DFT results

compound & symmetry & case & theory & remark & phonon-limited basal-plane resistivity at room temperature [μΩ·cm] & ρ$_{ph}$(300 K) along c [μΩ·cm] & electron-phonon coupling strength λ & electron mean free path at room temperature [nm] & experiment \\
\hline
NaCl-type yttrium arsenide & - & -1.5% biaxial strain in the (001) plane & DFT-PBEsol & - & 17.54 & 19.60 & 0.109 & 29.96 & - \\
fluorite-type AuGa$_{2}$ & - & +3% biaxial strain in the (001) plane & DFT-PBEsol & - & 9.356 & 11.25 & 0.536 & 10.84 & unstrained AuGa2 (Fm-3m): resistivity = 13 μΩ cm (295 K, quoted from Jan et al.), resistivity = 12.9 μΩ cm (293 K, quoted from Jan and Pearson); unstrained AuGa2 (fluorite, Fm-3m): electron–phonon coupling constant = 0.442 (single crystal, by McMillan's formula, from measured Tc, assuming mu* = 0.1) \\
ZrNb$_{2}$C$_{3}$ & P$\bar{3}$m1 & - & DFT-PBEsol & - & 22.73 & 22.13 & 0.617 & 5.138 & - \\
B32 lithium aluminide & - & +2% biaxial strain in the (001) plane, other dimensions held & DFT-PBEsol & - & 32.48 & 38.93 & 0.282 & 11.75 & unstrained LiAl (Fd-3m): resistivity = 27 μΩ cm (295 K) \\
Pd$_{2}$AgSn & P$\bar{6}$m2 & on the lattice of Au2AgSn & DFT-PBEsol & - & 10.25 & 17.03 & 0.289 & 12.60 & - \\
rock-salt HfC & Fm-3m & +2% biaxial strain in the (001) plane, other dimensions held & DFT (r2SCAN) & - & 16.66 & 14.95 & 0.217 & 20.18 & unstrained HfC (rock salt, Fm-3m): resistivity = 45 μΩ cm \\
rocksalt titanium nitride & - & +2% uniaxial strain along [111] & DFT-PBEsol & - & 14.71 & 15.59 & 0.689 & 4.145 & unstrained TiN (fcc, Fm-3m): resistivity = 21.7 μΩ cm (293 K); unstrained TiN (rock-salt, Fm-3m): resistivity = 25 μΩ cm \\
Nb2WCN2 & P3m1, No. 156 & - & DFT (r2SCAN) & doubtful & 33.56 & 65.84 & 0.121 & 15.77 & - \\